Calculated properties

LiBC$_4$N$_4$ (space group No. 215)
functional: WC
Voigt–Reuss–Hill shear modulus: 5.40 GPa
Young's modulus (Voigt–Reuss–Hill average): 15.25 GPa
second-order elastic constant C$_{11}$: 32.71 GPa
second-order elastic constant C$_{12}$: 27.42 GPa
second-order elastic constant C$_{44}$: 8.67 GPa

AgPtCu$_2$ (space group No. 13)
functional: PBEsol
average DOS within approximately ±0.2 eV of the Fermi level: 0.375 states/eV per atom

Fe$_8$Al$_3$ (space group No. 166), spin-restricted
functional: OFR2
average DOS within approximately ±0.4 eV of the Fermi level: 1.890 states/eV per atom
energy relative to the ferromagnetically initialized state: 461.9 meV per Fe atom

Ba$_2$RuMgN (space group No. 123)
functional: PBEsol
formation energy: -0.22 eV per atom

Cu2ZnSnS4 (space group P-42c)
functional: r2SCAN
calculated smallest valence-to-conduction band gap at the same k-point: 0.483 eV

BaCaCdSb$_2$ (space group No. 36)
functional: M11
calculated smallest valence-to-conduction band gap at the same k-point: 5.406 eV

Pb$_2$Zr$_3$O$_8$ (space group No. 12)
functional: SevenNet-l3i5 (machine-learned potential)
bulk modulus K: 63 GPa

YTiH$_6$ (space group No. 225)
functional: PBEsol
volume per atom: 14.6 Å³ per atom

YScTl$_2$Se$_4$ (space group No. 10)
functional: PBEsol
aggregate shear-wave velocity V$_S$: 2.014 km/s
θ$_D$ from elastic constants: 223.7 K

Ga4SnSb2Te (space group Cm)
functional: HSE06
average DOS within approximately ±0.4 eV of the Fermi level: 0.056 states/eV per atom

Fe$_2$Co$_7$Pt$_3$ (space group No. 8)
functional: SevenNet-0 (machine-learned potential)
remark: without LO-TO splitting
top zone-centre optical mode: 276 cm^-1

CsGaSe$_3$ (space group No. 9), shear strain of +3% between the [100] and [010] directions
functional: HSE06
calculated smallest valence-to-conduction band gap at the same k-point: 2.901 eV
ΔE vs. the undeformed cell: 0.658 meV atom⁻¹
shear stress: 0.195 GPa
measured: unstrained CsGaSe3 (monoclinic, one-dimensional chains with diselenide units, P21/c): band gap = 2.17 eV (powder, UV/vis diffuse reflectance)

NbTe (space group P63/mmc), +2% biaxial strain in the (11-20) plane
functional: WC
volume per atom: 23.3 Å³ per atom

VMoB$_3$ (space group No. 38), ordered Amm2 structure with 39% unlike-atom pairs
functional: PBEsol
volume per atom: 8.7 Å³ per atom

In$_3$Al$_2$P$_3$As$_2$ (space group No. 160), at a pressure of 2 GPa
functional: r2SCAN
harmonic mean of the directional hole effective masses: 0.241 mₑ

TaNbAs$_2$ (space group No. 44), biaxially strained by +1.2% in the (001) plane
functional: vdW-DF2
volume per atom: 19.4 Å³ per atom

K$_2$AgCl (space group No. 63)
functional: MACE-MPA-0 (machine-learned potential)
formation energy: -0.99 eV per atom

MgCu2I4 (space group I-42m)
functional: PBEsol
formation energy: -0.67 eV per atom

WMoSi$_4$C$_6$ (space group No. 156)
functional: PBEsol
calculated VBM–CBM gap: 0.00 eV

C2H4O2SSe (space group Pc), -3% uniaxial strain along [010]
functional: r2SCAN+D3(BJ)
calculated smallest valence-to-conduction band gap at the same k-point: 3.620 eV

Cs$_2$MnF$_4$ (space group No. 139)
functional: PBEsol
volume per atom: 19.3 Å³ per atom

NbMo$_3$S$_4$Se$_4$ (space group No. 187)
functional: r2SCAN+D3(BJ)
average DOS within approximately ±0.4 eV of the Fermi level: 0.208 states/eV per atom

HfRu$_3$Si$_4$ (space group No. 6)
functional: r2SCAN
average DOS within approximately ±0.2 eV of the Fermi level: 0.231 states/eV per atom

Fe$_3$Ir$_8$ (space group No. 12)
functional: PBEsol+DMFT
largest lasting magnetic moment of any d shell in the paramagnetic regime: 1.168 Bohr magnetons
largest unscreened (instantaneous) d-shell local moment: 2.147 Bohr magnetons
quasiparticle mass enhancement: 1.795

Sc$_2$SeTe$_2$ (space group No. 160), biaxially strained by +2.4% in the (0001) plane
functional: rev-vdW-DF2
harmonic mean of the directional hole effective masses: 0.571 mₑ
ΔE vs. the undeformed cell: 8.628 meV atom⁻¹
direction-averaged in-plane stress σ$_{ip}$ (positive for tension): 2.080 GPa

Al$_2$Si$_2$O$_7$ (space group No. 14)
functional: LDA
remark: doubtful: it includes the strain energy of another functional's geometry
formation energy: -3.17 eV per atom
measured: Al2Si2O7 (metakaolinite): formation enthalpy = -3341 kJ/mol (298 K)

MgPt2Al (space group P4/mmm), -0.5% uniaxial strain along [001]
functional: r2SCAN
average DOS within approximately ±0.2 eV of the Fermi level: 0.274 states/eV per atom
average electron speed at the Fermi level: 7.527 10⁵ m/s
ΔE vs. the undeformed cell: 0.209 meV atom⁻¹
σ$_{uniaxial}$ (tensile > 0): -0.736 GPa

Sc$_5$Sb$_4$Te (space group No. 87)
functional: PBEsol
second-order elastic constant C$_{33}$: 173.9 GPa
second-order elastic constant C$_{44}$: 26.21 GPa
Hill-averaged Poisson ratio: 0.263
longitudinal sound velocity v$_l$ (polycrystalline): 4.707 km/s
aggregate shear-wave velocity V$_S$: 2.671 km/s
θ$_D$ from elastic constants: 304.7 K

Cu$_6$SnO$_8$ (space group No. 225), at a pressure of 6 GPa
functional: r2SCAN
volume per atom: 12.3 Å³ per atom

BaRhRuSn2 (space group P4/nmm)
functional: r2SCAN
calculated VBM–CBM gap: 0.00 eV

Ga3Al5P7As (space group R3m), +0.75% biaxial strain in the (0001) plane
functional: HSE06
calculated smallest valence-to-conduction band gap at the same k-point: 2.579 eV
ΔE vs. the undeformed cell: 1.141 meV atom⁻¹
direction-averaged in-plane stress σ$_{ip}$ (positive for tension): 2.128 GPa

YHfTaO$_6$ (space group No. 163)
functional: PBEsol
calculated smallest valence-to-conduction band gap at the same k-point: 4.124 eV